Computed values

| Formula | Space group | System | experiment | Theory | Remark | Net magnetic moment [μB per atom] |
|---|---|---|---|---|---|---|
| BaCuCoF6 (barium copper cobalt fluoride) | C2 | (1 0 0) slab, slab thickness = 5.6 Å | - | GGA-PBEsol | - | 0.4 |
| full-Heusler MnCo2Si | - | - | saturation moment per atom = 1.268 μB (L2_1 full Heusler, 4 K, neutron diffraction) | GGA-PBEsol | - | 1.2 |
| intermetallic WCr3 | Fm-3m | (1 1 0) slab, slab thickness = 6.2 Å | - | PBEsol+SOC | doubtful | 0.0 |
| sigma-Ni2P2O7 | P21/c | (010) surface, 9.8 Å film | - | HSE06 | not the ground state | 0.4 |